HSE06 with spin–orbit coupling gives holes in the valence band of marcasite iron ditelluride a S (600 K, doping 1e+18 cm⁻³) of 516 μV K⁻¹, a S (600 K, doping 1e+19 cm⁻³) of 321 μV K⁻¹, a S (600 K, doping 1e+20 cm⁻³) of 145 μV K⁻¹ and a S (600 K, doping 1e+21 cm⁻³) of 40 μV K⁻¹.

r2SCAN gives NaAlGe [P4/nmm] a P-wave velocity of 4.92 km s⁻¹ and a S-wave velocity VS of 2.90 km s⁻¹.

r2SCAN predicts that the 193Ir Mössbauer spectrum of Ca2IrSn8 [P4/mmm] has an Ir Mössbauer ΔEQ of 0.79 mm/s, an iridium electric field gradient (Vzz) of 5.13 ×10²¹ V/m² and an Ir-site field-gradient asymmetry parameter of 0.00.

r2SCAN gives Rb6(AsF6)F6 [R-3] a magnon stiffness constant D of 279 meV Å² and a magnetic exchange stiffness (Aex) of 0.24 pJ/m.

r2SCAN predicts that BaCrTeO6 [C2] has a square root of the per-axis mean-square displacement (MSD) of Ba at 298 K of 0.096 angstrom, a square root of the per-axis mean-square displacement (MSD) of Cr at 298 K of 0.077 angstrom, a square root of the per-axis mean-square displacement (MSD) of Te at 298 K of 0.072 angstrom and a square root of the per-axis mean-square displacement (MSD) of O at 298 K of 0.096 angstrom.

r2SCAN gives BaPt2In [P6_3/mmc] a platinum electric field gradient (Vzz) of 23.3 ×10²¹ V/m² and a Pt-site field-gradient asymmetry parameter of 0.00.

r2SCAN predicts that NiPt3B [R-3m] has a platinum electric field gradient (Vzz) of -10.5 ×10²¹ V/m² and a Pt-site field-gradient asymmetry parameter of 0.10.

r2SCAN with spin–orbit coupling predicts that V2IrGa [Immm] has a magnetic anisotropy energy density of 2.42 MJ/m³ and an E_MAE of 0.41 meV per magnetic atom.

r2SCAN+rVV10 gives Rb2HgSnTe4 [I-42m] an rms thermal displacement of Rb atoms parallel to c at 298 K of 0.141 angstrom, an rms displacement of Rb perpendicular to c at 298 K of 0.161 angstrom, an rms thermal displacement of Hg atoms parallel to c at 298 K of 0.123 angstrom, an rms displacement of Hg perpendicular to c at 298 K of 0.196 angstrom, an rms thermal displacement of Sn atoms parallel to c at 298 K of 0.115 angstrom and an rms displacement of Sn perpendicular to c at 298 K of 0.132 angstrom.

r2SCAN with HSE06's shift predicts that a-Ge0.38Se0.37Sb0.25 (remark: a learned potential made the glass; this method failed a lab check: Tauc gap, between like materials) has a theoretical Tauc gap energy ET of 0.434 eV.

r2SCAN+U predicts that K3Fe2O4 [Fdd2] has a root-mean-square displacement of oxygen atoms along a at 298 K of 0.105 angstrom, an rms displacement of O along the b axis at 298 K of 0.106 angstrom and an rms thermal displacement of O atoms parallel to c at 298 K of 0.109 angstrom.

r2SCAN+rVV10 shifted to the HSE06 gap predicts that C16H14N2O5 [P-1] has a direct absorption coefficient at 589 nm of 44 per μm.

r2SCAN with spin–orbit coupling predicts that free carriers (electrons) in Sc2Rh5AlB2 [P4/mbm] (remark: The undoped crystal's own electrons and holes change the coefficient by 10 μV/K or more up to 10²¹ per cm³ at 300 K, up to 10²¹ at 600 K and up to 10²¹ at 900 K, and the second set's often at heavier doping and lower temperature too. Those values, of which some even have their sign reversed, hang on the overlap, and on giving electrons and holes the same relaxation time. r2SCAN can close a real gap) has a S (900 K, doping 1e+18 cm⁻³) of 32 μV K⁻¹, a S (900 K, doping 1e+19 cm⁻³) of 32 μV K⁻¹ and a S (900 K, doping 1e+21 cm⁻³) of 18 μV K⁻¹.

GW (G0W0 from r2SCAN) gives Rb2PdC2 [P-3m1] a theoretical smallest direct band-gap energy Eg,dir of 2.88 eV, a theoretical Eg (with SOC) of 2.80 eV and a theoretical SOC-corrected minimum direct gap of 2.80 eV. In the lab, it shows a smallest direct gap of 2.77 eV (powder, diffuse reflectance) and an optical gap of 2.77 eV (at the absorption edge's inflection point, at an unstated temperature, by diffuse reflectance, on a powder).

r2SCAN with HSE06 band edges predicts that La_{Ba} in BaLu2O4 [Pnma] (growth conditions most conducive to defect formation) (remark: further charges may be stable) has an E_form at the VBM (q = +1) of -3.44 eV.

r2SCAN predicts that B2 YbZn [Pm-3m] has a temperature coefficient of resistivity at 300 K of 0.35 % per K, a volume resistivity at 77 K of 2.4 μΩ cm, an electrical resistivity ρ at 300 K of a 8 nm wire oriented along the most favourable of the three axes of 23 μΩ cm, a current-weighted carrier mean free path ℓ (300 K) of 11 nm, a Drude momentum relaxation time at 300 K of 21 fs and an electronic thermal conductivity LσT at 300 K (Wiedemann–Franz) of 61 W/(m K).

HSE06 with spin–orbit coupling predicts that holes in the valence band of AgRhGeS4 [Imma] has a (S²σ/τ)_max at T = 300 K of 16 ×10¹⁰ W/(m K² s), a (S²σ/τ)_max at T = 600 K of 44 ×10¹⁰ W/(m K² s) and a (S²σ/τ)_max at T = 900 K of 61 ×10¹⁰ W/(m K² s).

r2SCAN gives the 193Ir Mössbauer spectrum of NbFeIrGa [F-43m] an Ir Mössbauer ΔEQ of -0.24 mm/s, an iridium electric field gradient (Vzz) of -1.53 ×10²¹ V/m² and an Ir-site field-gradient asymmetry parameter of 0.00.

r2SCAN with HSE06 band edges gives As_{Ge} in alpha-cristobalite germania (growth conditions most conducive to defect formation) a defect formation enthalpy with the Fermi energy at midgap of 0.00 eV.

r2SCAN gives NbMoRhIr [Pmmm] a highest nuclear quadrupole resonance frequency of molybdenum of 0.232 MHz, an iridium electric field gradient (Vzz) of -2.25 ×10²¹ V/m² and an Ir-site field-gradient asymmetry parameter of 0.52.

r2SCAN with spin–orbit coupling predicts that Sc5Co4Rh [P4/mmm] has a magnetic anisotropy energy density of -0.40 MJ/m³ and an E_MAE of -0.099 meV per magnetic atom.

r2SCAN with HSE06 band edges gives S on F's site in Ba3Sc(CO3)F7 [Cmcm] (site 16h at 0.12 0.24 0.5, in the growth that favours it most) (remark: further charges may be stable) a defect formation enthalpy with the Fermi energy at midgap of 1.78 eV.

r2SCAN with spin–orbit coupling gives Ni2Rh5Pt [I4/mmm] a magnetic anisotropy energy density of -0.044 MJ/m³ and an E_MAE of -0.0042 meV per magnetic atom.

r2SCAN+rVV10 with HSE06 band edges gives S_{F} in SrSbS2F [P-1] (2i site, fractional coordinates 0.0, 0.25, 1.0, growth regime where this defect forms most readily) (remark: further charges may be stable) an E_form at the VBM (q = +2) of 0.92 eV.

r2SCAN with spin–orbit coupling gives holes in WMo3Te6Se2 [P-6m2] (remark: The undoped crystal's own electrons and holes change the coefficient by 10 μV/K or more up to 10¹⁹ per cm³ at 600 K and up to 10²⁰ at 900 K, and the second set's often at heavier doping and lower temperature too. Those values, of which some even have their sign reversed, hang on the gap, and on giving electrons and holes the same relaxation time. r2SCAN usually makes a gap too narrow) a (S²σ/τ)_max at T = 300 K of 6.8 ×10¹⁰ W/(m K² s), a (S²σ/τ)_max at T = 600 K of 15 ×10¹⁰ W/(m K² s) and a (S²σ/τ)_max at T = 900 K of 29 ×10¹⁰ W/(m K² s).

r2SCAN gives Ti2PdPtZn4 [P-4m2] a platinum electric field gradient (Vzz) of -1.13 ×10²¹ V/m².

HSE06 with spin–orbit coupling gives electrons in Hf3Ir5B2 [P4/mbm] a S (900 K, doping 1e+18 cm⁻³) of -3 μV K⁻¹, a S (900 K, doping 1e+19 cm⁻³) of -3 μV K⁻¹, a S (900 K, doping 1e+20 cm⁻³) of -3 μV K⁻¹ and a S (900 K, doping 1e+21 cm⁻³) of -1 μV K⁻¹.

r2SCAN predicts that Pd4AuBi [C2/m] has a gold electric field gradient (Vzz) of 15.4 ×10²¹ V/m², an Au-site field-gradient asymmetry parameter of 0.12, a magnitude of e²qQ/h at the Au site of 203 MHz and a highest nuclear quadrupole resonance frequency of gold of 102 MHz.

r2SCAN predicts that Cu2HgSiSeS3 [Cm] has a root-mean-square displacement of silicon atoms along a at 298 K of 0.086 angstrom, an rms displacement of Si along the b axis at 298 K of 0.087 angstrom, an rms thermal displacement of Si atoms parallel to c at 298 K of 0.086 angstrom, a root-mean-square displacement of selenium atoms along a at 298 K of 0.094 angstrom, an rms displacement of Se along the b axis at 298 K of 0.103 angstrom and an rms thermal displacement of Se atoms parallel to c at 298 K of 0.106 angstrom.

r2SCAN+rVV10 predicts that Pd(SO4)2 [C2/m] (calculated at 600 K) has a percentage contribution of four-phonon processes to the scattering of heat-carrying phonons of 18 and a percentage of κ_lat carried by phonon coherences of 9.

r2SCAN with spin–orbit coupling gives VMn5Si2 [R-3m] a magnetic anisotropy energy density of -0.049 MJ/m³ and an E_MAE of -0.0045 meV per magnetic atom.

r2SCAN+rVV10 predicts that P3121 Te(10-10) on P21/c Bi2O3(010) has an interface separation energy of 0.33 J m-2.